Simulation summary

PrCo8As5 in Pmmn was studied in PBE, where its average volume per atom equals 14 Å^3/atom.
Within PBE+U, CaMn3O7 in R-3 is found to have an average volume per atom of 13 Å^3/atom.
Within PET-OMat-S (machine-learned potential), HgZnSe2 in R3m (-1% biaxial strain in the (0001) plane) is found to have an average volume per atom of 27 Å^3/atom.
Se in P3_221 was studied in r2SCAN+D3(BJ), where its average volume per atom equals 28 Å^3/atom. Experiment gives Se (P21/c) a volume of 28.47 Å³/atom (173 K, diffraction).
Within revPBE, Co in Fm-3m is found to have an average volume per atom of 11 Å^3/atom. Measurements on it find a volume of 11.13 Å³/atom (291 K, diffraction).
alpha-GeTe was studied in LDA, where its average volume per atom equals 26 Å^3/atom. Experimentally, GeTe (Fm-3m) has a volume of 27.27 Å³/atom (diffraction).
NaCrS2O8 in C2/m was studied in PBE+U, where its average volume per atom equals 13 Å^3/atom.
Within PBE, TaMo7N8 in P3m1 is found to have an average volume per atom of 10 Å^3/atom.
CsI3 in I4/mmm was studied in MACE-MPA-0 (machine-learned potential) (remark: doubtful: it relaxed to a cell whose proportions differ from the given one's by over 8%), where its average volume per atom equals 50 Å^3/atom. Experiment gives CsI3 (Pnma) a volume of 47.45 Å³/atom (diffraction).
Within MACE-MPA-0 (machine-learned potential), TiAl3N4 in Pm is found to have an average volume per atom of 11 Å^3/atom.
PtNi3GeSi3 in Pm (+0.5% biaxial strain in the (001) plane) was studied in PBEsol, where its average volume per atom equals 13 Å^3/atom.
Within SevenNet-l3i5 (machine-learned potential), MoP in P-6m2 is found to have an average volume per atom of 15 Å^3/atom. When MoP (P-6m2) is measured, the volume is 14.35 Å³/atom (diffraction).
RbNbN2 in R-3m was studied in PET-OMat-S (machine-learned potential), where its average volume per atom equals 15 Å^3/atom.
L10 AuCu in P4/mmm was studied in EAM (force field) (remark: doubtful: it relaxed to a cell whose proportions differ from the given one's by over 8%), where its average volume per atom equals 14 Å^3/atom. In the lab, it shows a volume of 14.39 Å³/atom (diffraction).
Within CHGNet 0.3.0 (machine-learned potential), Bi2O2Se in I4/mmm is found to have an average volume per atom of 19 Å^3/atom. Measurements on it find a volume of 18.49 Å³/atom (diffraction).
Pt3Au in Pm-3m was studied in PBEsol, where its average volume per atom equals 15 Å^3/atom.
Within PBEsol, BaFe2ZrO6 in P4/mmm (remark: doubtful) is found to have an average volume per atom of 11 Å^3/atom.
fluorite TiO2 in Fm-3m was studied in GFN1-xTB (tight binding), where its average volume per atom equals 9 Å^3/atom. In the lab, TiO2 (P42/mnm) shows a volume of 10.41 Å³/atom (diffraction).
Within PET-OMat-S (machine-learned potential), Ag3In3N2Bi2 in P4mm is found to have an average volume per atom of 22 Å^3/atom.
Within PBE, Mn2STe in P21/m (-2.4% uniaxial strain along [001]) is found to have an average volume per atom of 20 Å^3/atom.
Within PET-MAD-S 1.6 (machine-learned potential), Zr4VC5 in R-3m (+0.75% biaxial strain in the (0001) plane) is found to have an average volume per atom of 12 Å^3/atom.
Within PBE, K2PbAs2 in Ibam is found to have an average volume per atom of 37 Å^3/atom.
Within r2SCAN, Mg4ZrSnO8 in P2/m (+1.5% biaxial strain in the (001) plane) is found to have an average volume per atom of 11 Å^3/atom.
Within rev-vdW-DF2, B6N5P in R32 is found to have an average volume per atom of 10 Å^3/atom.
Within r2SCAN, MgZn4O5 in R-3m (-1.5% biaxial strain in the (0001) plane) is found to have an average volume per atom of 9 Å^3/atom.
GeSc2Se2Te2 in Imm2 was studied in PBEsol, where its average volume per atom equals 25 Å^3/atom.
Within MACE-MPA-0 (machine-learned potential), InGa2As2Sb in P3m1 (+4.5% biaxial strain in the (0001) plane) is found to have an average volume per atom of 30 Å^3/atom.
Within PBE, GeSi3O8 in Fmm2 is found to have an average volume per atom of 19 Å^3/atom.
B7N4P3 in R3m (+1.5% biaxial strain in the (0001) plane) was studied in PBEsol, where its average volume per atom equals 8 Å^3/atom.
TaCu in P-6m2 was studied in LDA, where its average volume per atom equals 15 Å^3/atom.
CdSnO2 in P4mm was studied in rVV10, where its average volume per atom equals 18 Å^3/atom.
Within MACE-MPA-0 (machine-learned potential), SnGeTi2O8 in Pmmm (-0.8% uniaxial strain along [001]) is found to have an average volume per atom of 11 Å^3/atom.